First-principles data

crystal & symmetry & case & method & remark & result & experiment \\
\hline
orthorhombic YAuGe & Cmc2$_{1}$ & - & DFT-HSE06 & - & cell volume per atom 20.8 Å³/atom & YAuGe (P63mc): volume 20.52 Å³/atom (diffraction) \\
AgGaSe2O8 & C2/m & - & DFT-r2SCAN & doubtful: two programs disagree under PBEsol & computed E$_{gap}$ 1.63 eV & - \\
monoclinic Cd$_{4}$ZnHgS$_{4}$Se$_{2}$ & Cm & - & DFT-PBEsol & - & bulk elastic modulus 60 GPa & - \\
BaAg3Sb2 & C2/m & (110) surface, 4.4 Å film & DFT-HSE06 & - & IP 3.37 eV & - \\
trigonal Pd$_{9}$SnPb$_{2}$ & P-3m1 & - & MACE-MPA-0 (machine-learned potential) & - & cell volume per atom 17.2 Å³/atom & - \\
orthorhombic La$_{2}$RhPtZn$_{4}$ & Amm2 & neutral La monovacancy (17-fold site), 32 atoms/cell & DFT-r2SCAN & - & maximum host-atom displacement Δr$_{max}$ 0.357 Å & - \\
cubic Mg$_{4}$SiGeO$_{8}$ & F-43m & - & AM05 & - & hole effective mass (harmonic mean over directions) 2.150 m₀; energy relative to the composition-weighted average of Mg$_{2}$SiO$_{4}$ and Mg$_{2}$GeO$_{4}$ in their Fd-3m forms 4.175 meV/atom & - \\
Pb8S3Se4Te & P4/mmm & Cl substituting for Se (site 2 of 2), 1 in 8 & PBE0 & doubtful & net magnetic moment of the simulation cell (spin only) 0.000 μB; largest local magnetic moment (spin contribution) 0.000 μB & - \\
Mg2C3 & Pnnm & (100) surface, 15.8 Å film & r2SCAN+D4 & - & computed E$_{g}$^dir 1.749 eV & - \\
MgYO4 & Cm & - & DFT-PBEsol & doubtful: the average over energy may be far from the value at the Fermi level itself, and can even change the other way & average DOS within approximately ±0.4 eV of the Fermi level 0.654 states/eV per atom & - \\
(11-20)-oriented rhombohedral LaScSe$_{2}$ surface & R-3m & 7.9 Å thick film & PET-MAD-S 1.6 (machine-learned potential) & - & surface energy 0.99 J m-2 & - \\
tetragonal CrCoNi$_{2}$S$_{4}$ & P-42m & - & DFT-r2SCAN & doubtful & net magnetization 0.35 Bohr magnetons per atom & - \\
orthorhombic zirconium tetrafluoride (ZrF$_{4}$) & Ccce & free-standing 2D crystal, N = 3 layers & rVV10 & - & effective mass of electrons 2.57 m₀ & - \\
orthorhombic TaNbMnB$_{4}$ & Imm2 & - & DFT-PBEsol & - & average DOS within approximately ±0.2 eV of the Fermi level 0.291 states/eV per atom; spin polarization near the Fermi level -10.85 %; modulus of rigidity (Hill average) 202.3 GPa; Young's modulus E in the Hill approximation 491.3 GPa; largest local magnetic moment (spin contribution) 2.007 μB; Poisson's ratio (Hill) 0.214 & - \\
beta-V2O5 & P21/m & Pb substituting for V (4-fold site), 1 in 8 & r2SCAN+rVV10 & - & net magnetic moment of the simulation cell (spin only) 1 μB; largest local magnetic moment (spin contribution) 0.680 μB & - \\
ZrCuGa & F-43m & neutral Cu vacancy, 48-atom cell, from the pure elements & DFT-PBEsol & - & defect formation enthalpy ΔH$_{f}$ 1.31 eV & - \\
trigonal Pb$_{7}$GaSn & P312 & - & DFT-r2SCAN & doubtful & energy relative to the composition-weighted average of Pb$_{7}$Sn$_{2}$ and Pb$_{7}$Ga$_{2}$ in their P-31m forms -9.730 meV/atom & - \\
CaRuRhAs2 & I-4m2 & - & DFT-PBEsol & - & bulk elastic modulus 97 GPa & - \\
WCrMn4 & F-43m & neutral W-on-Mn antisite, 24-atom cell, from the pure elements & MACE-MPA-0 (machine-learned potential) & doubtful: the cells may differ in a second way, such as a distortion that only some of them made, so their differences needn't come from the stated change & defect formation enthalpy ΔH$_{f}$ 0.97 eV & - \\
CsRbH2Cl4 & I422 & - & DFT-HSE06 & - & unit cell dimension a 7.304 Å; lattice constant c 8.797 Å; density ρ 2.563 g/cc; average distance from each atom to its closest neighbor 2.049 Å; mean Cl NN distance 1.551 Å & - \\
(100)-oriented tetragonal SrMgAgSn$_{2}$ surface & I-4m2 & 6.9 Å thick film & DFT-r2SCAN & - & average distance from each atom to its closest neighbor 2.927 Å; z$_{max}$ − z$_{min}$ of the slab's atomic positions 5.308 Å; minimum nearest-neighbour distance 2.772 Å & - \\
orthorhombic Mg$_{6}$S$_{5}$Se & C222 & - & DFT-r2SCAN & doubtful & hole effective mass (harmonic mean over directions) 0.726 m₀ & - \\
rhombohedral AgLaO$_{2}$ & R-3m & - & DFT-PBEsol & - & cell volume per atom 18.9 Å³/atom & - \\
tetragonal Ca$_{2}$Ir$_{4}$NiP$_{3}$ & P-4m2 & Cu-on-Ir substitution (site 3 of 3), 1 out of 12 & DFT-r2SCAN & - & ΔE$_{sub}$ 0.49 eV & - \\
tetragonal Ag$_{9}$Cu & P4/mmm & - & DFT (LDA) & doubtful: it includes the strain energy of another functional's geometry & E$_{f}$ 0.04 eV atom⁻¹ & - \\
rhombohedral BaPt$_{2}$In & R-3m & - & DFT-r2SCAN & - & E$_{f}$ -0.79 eV atom⁻¹ & - \\
trigonal Cd$_{2}$Zn$_{6}$S$_{5}$Te$_{3}$ & P3m1 & neutral S-on-Te antisite defect (site 1 of 3), 48 atoms/cell & DFT-r2SCAN & - & computed E$_{LUMO}$ − E$_{HOMO}$ 0.101 eV & - \\
Ge5Si & P21 & (001) surface, 11.8 Å film, hydrogen-capped & DFT-HSE06 & - & IP 5.15 eV & - \\
orthorhombic copper metasilicate (CuSiO$_{3}$) & Pmma & - & rVV10 & not the ground state & largest local magnetic moment (spin contribution) 0.665 μB & - \\
trigonal Sc$_{2}$AuGa$_{3}$ & P3m1 & neutral Sc-on-Au antisite defect, 36 atoms/cell & DFT-HSE06 & - & average DOS within approximately ±0.4 eV of the Fermi level 0.279 states/eV per atom & - \\
tetragonal Ag$_{2}$Fe$_{2}$Rh$_{8}$Al$_{3}$Ga & I4/mmm & - & DFT-r2SCAN & - & net magnetization 0.60 Bohr magnetons per atom & - \\
hexagonal Zr$_{5}$NiSb$_{3}$ & P6$_{3}$/mcm & Co-on-Ni substitution, 1 out of 4 & DFT-r2SCAN & - & ΔE$_{sub}$ 0.65 eV & - \\